IrAlF6 in R-3, (10-10) surface, 7.1 Å film by HISS → electron affinity 5.68 eV
(11-20) TlCsTe surface in P3m1, film thickness 9.9 Å by r²SCAN → electron affinity 1.99 eV
Ca3HfZr2N6 in C2/m, (100) surface, 7.0 Å film by vdW-DF3-opt2 → electron affinity 2.76 eV
(11-20) LuLiTe2 surface in P-3m1, film thickness 8.4 Å by HSEsol → electron affinity 3.39 eV
(001) Ba2GeO4 surface in I4/mmm, film thickness 12.9 Å by PBEsol → electron affinity 0.94 eV
(10-10) Ba3Na3AsSb2 surface in P-62m, film thickness 21.6 Å by BEEF-vdW → electron affinity 2.65 eV
GeS in P63mc, sheet, 1 layer by HSE06 (remark: doubtful) → electron affinity 3.91 eV [measured: GeS (Pnma): electron affinity 4.11 eV (photoemission ionisation energy minus band gap)]
(11-20) ZnCaSbH surface in R3m, film thickness 8.6 Å by PBEsol+D3(BJ) → electron affinity 3.12 eV
(110) BiNa2Rb surface in Fm-3m, film thickness 11.3 Å by HISS → electron affinity 2.36 eV
(11-20) Ga5N2As2Sb surface in R3m, film thickness 3.7 Å by PBEsol → electron affinity 3.72 eV
Cd3Se2Te in Imm2, (010) surface, 13.2 Å film by HISS → electron affinity 4.06 eV
MgCdSeTe in R3m, (11-20) surface, 11.0 Å film by r²SCAN → electron affinity 3.53 eV